DFT results

CuSn (P6/mmm)
functional: r²SCAN+rVV10
V/N: 18.9 Å^3/atom
experiment: CuSn (P63/mmc): volume 19.33 Å³/atom (diffraction)

GaN3ScY (P3m1), uniaxial strain ∥ [11-20]: +2%
functional: PET-MAD-S 1.6 (machine-learned potential)
V/N: 11.8 Å^3/atom

La4O4S3Te (Cm), -0.5% equibiaxial strain in (100)
functional: GGA-PBE
V/N: 20.6 Å^3/atom

rhombohedral BaO3Ti (R3m)
functional: DFT-LDA
V/N: 12.4 Å^3/atom
experiment: volume 12.84 Å³/atom (diffraction)